Calculated properties

| compound | space group | system | functional | mean atomic volume [Å³ per atom] | expt. |
|---|---|---|---|---|---|
| L12 TaRh₃ | Pm3̄m, no. 221 | - | SevenNet-0 (machine-learned potential) | 15 | volume 14.38 Å³/atom (diffraction) |
| La2CoNi | P-6m2 | 2 + 2 superlattice | PBEsol | 22 | - |
| HfZrO₄ (HZO) | P2₁, no. 4 | 4 + 4 superlattice | PBEsol | 11 | - |
| Mg2CoRhGa3 | P2/m | 2 + 2 superlattice | r²SCAN | 16 | - |
| Sr₆SnSiO₂ | P4/mmm, no. 123 | 1 + 1 superlattice | MACE-MPA-0 (machine-learned potential) | 27 | - |
| Mg₃ZnS₄ | P4̄3m, no. 215 | - | PET-MAD-S 1.6 (machine-learned potential) | 22 | - |
| Ta2NiRh | Pmm2 | 3 + 3 superlattice | HSE06 | 15 | - |
| SiSe₂ (silicon diselenide) | I4̄2d, no. 122 | - | HSE06 | 27 | SiSe2 (Ibam): volume 28.25 Å³/atom (diffraction) |